Compound & Space group & Case & measured & Method & Remark & Result \\
\hline
Nb4O5 & P42/nmc & N substituting for O (site 1 of 2), 5% N & - & HSE06 hybrid DFT & - & DOS within ~0.4 eV of E$_{F}$ 0.203 states/eV per atom \\
Ti$_{2}$NbGe$_{2}$ & No. 127 & neutral Ti-site vacancy, 40-atom host supercell, chemical potentials taken from the elemental phases & - & HSE06 hybrid DFT & doubtful: it includes the strain energy of another functional's geometry & formation enthalpy 3.45 eV \\
Pb$_{7}$S$_{2}$Se$_{2}$Te$_{3}$ & No. 2 & - & - & r2SCAN meta-GGA & - & unit-cell edge length a 4.423 Å; lattice parameter b 9.973 Å; lattice parameter c 10.83 Å \\
ScPt$_{2}$Si & No. 63 & - & - & HSE06 hybrid DFT & - & θ$_{D}$ from the mean sound velocity 349.1 K \\
Y$_{3}$Pd$_{2}$ & No. 148 & - & - & optB88-vdW & - & DOS within ~0.4 eV of E$_{F}$ 1.021 states/eV per atom \\
La$_{2}$AgBi & No. 123 & neutral Ag antisite on the Bi site, 32 atoms per supercell & - & r2SCAN meta-GGA & - & DOS within ~0.4 eV of E$_{F}$ 0.906 states/eV per atom \\
Zr$_{4}$CuAs & No. 124 & Li incorporated on the Cu sublattice, 1 out of 4 & - & HISS & - & DOS within ~0.4 eV of E$_{F}$ 0.648 states/eV per atom \\
Ba$_{2}$HfSe$_{4}$ & No. 139 & - & - & r2SCAN meta-GGA & doubtful & conduction-band effective mass 0.24 mₑ \\
L12 CrPt$_{3}$ & No. 221 & Au incorporated on the Cr sublattice, 25% Au doping & - & DFT (PBEsol) & - & DOS within ~0.4 eV of E$_{F}$ 1.143 states/eV per atom; degree of spin polarisation around E$_{F}$ 45.64 %; total magnetization of the cell 6.901 μ_B; max. atomic spin moment m$_{s}$ 2.522 μ_B \\
SrLaGa2 & P-1 & Ge substituting for Ga (8-fold site), 1 in 16 & - & DFT (PBEsol) & - & substitutional energy -0.61 eV \\
CsVO$_{3}$ & No. 57 & - & volume = 19.11 Å³/atom (diffraction) & DFT (PBEsol) & - & V/N 19.0 A^3/atom \\
NaMoF$_{6}$ & No. 225 & - & - & SCAN+rVV10 & - & DOS within ~0.2 eV of E$_{F}$ 0.972 states/eV per atom; degree of spin polarisation around E$_{F}$ 100 %; max. atomic spin moment m$_{s}$ 0.887 μ_B \\